Computed values

monoclinic In₆Sn [C2/m] (under biaxial strain of +1.5% in the (001) plane, other dimensions fixed) was studied in SCAN (remark: doubtful: the k-mesh, or the interpolation on it, may be too coarse), where its density of states within about 0.2 eV of the Fermi level equals 0.422 states/eV per atom.
Within PBEsol, In3GaBi4 [Pmm2] (+1.2% biaxial strain in the (100) plane) is found to have a density of states within about 0.2 eV of the Fermi level of 0.276 states/eV per atom, an energy relative to the unstrained cell of 0.685 meV/atom and a mean in-plane stress, positive in tension of 0.405 GPa.
Experiment gives CrVO4 (Cmcm) an ordered moment of 2.1 μB (powder, for Cr, 4.2 K, low-resolution neutron diffraction). orthorhombic chromium vanadate [Cmmm] was studied in PBE, where its density of states within about 0.2 eV of the Fermi level equals 0.335 states/eV per atom, its spin polarisation near the Fermi level equals 92.74 % and its largest spin moment on one atom equals 1.845 μB.
Within PBE, B32 lithium aluminide ((111) biaxial strain, ε = -2%) is found to have a density of states within about 0.2 eV of the Fermi level of 0.171 states/eV per atom, a mean Fermi velocity of 5.586 10⁵ m/s, an energy relative to the unstrained cell of 5.401 meV/atom and a mean in-plane stress, positive in tension of -2.882 GPa.
Within PBE, Mg2SnPCl3 [P4/mmm] is found to have a density of states within about 0.2 eV of the Fermi level of 0.108 states/eV per atom.
Within AM05, hexagonal V₂SeS [P-6m2] is found to have a density of states within about 0.2 eV of the Fermi level of 0.850 states/eV per atom and a mean Fermi velocity of 3.104 10⁵ m/s.
Within WC, tetragonal La₂RuAlO₆ [P4/mmm] is found to have a density of states within about 0.2 eV of the Fermi level of 0.358 states/eV per atom.
Within MS2, tetragonal RuCuAl₂ [P4/mmm] is found to have a density of states within about 0.2 eV of the Fermi level of 0.290 states/eV per atom and a mean Fermi velocity of 6.741 10⁵ m/s.
Within PBE, L11 PtCu [R-3m] (+2% [0001] uniaxial strain) is found to have a density of states within about 0.2 eV of the Fermi level of 0.427 states/eV per atom, a mean Fermi velocity of 7.528 10⁵ m/s, an energy relative to the unstrained cell of 3.761 meV/atom and a uniaxial stress, positive in tension of 4.651 GPa.
Within PBEsol, Mg5In [P-62m] (+1.6% biaxial strain in the (0001) plane) (remark: doubtful) is found to have a density of states within about 0.2 eV of the Fermi level of 0.424 states/eV per atom.
cubic trinickel silicide [Pm-3m] ((111) biaxial strain, ε = +2.4%) was studied in r²SCAN (remark: doubtful), where its density of states within about 0.2 eV of the Fermi level equals 0.440 states/eV per atom.
Within PBE, monoclinic Li₂Ag₃In₃ [Cm] (under biaxial strain of +3% in the (001) plane, other dimensions fixed) (remark: doubtful: the k-mesh, or the interpolation on it, may be too coarse) is found to have a density of states within about 0.2 eV of the Fermi level of 0.325 states/eV per atom.
delta′-NbN [P63/mmc] was studied in PBE, where its density of states within about 0.2 eV of the Fermi level equals 0.199 states/eV per atom and its mean Fermi velocity equals 4.698 10⁵ m/s.
orthorhombic HFeSe₂ [Pnnm] ((001) biaxial strain, ε = -1%) was studied in PBE (remark: doubtful), where its density of states within about 0.2 eV of the Fermi level equals 0.396 states/eV per atom and its spin polarisation near the Fermi level equals 6.17 %.
Within PBE, MoSi [P213] is found to have a density of states within about 0.2 eV of the Fermi level of 0.692 states/eV per atom.
hexagonal dinickel germanide [P6₃/mmc] (pressure: 6 GPa) was studied in LDA, where its density of states within about 0.2 eV of the Fermi level equals 0.584 states/eV per atom.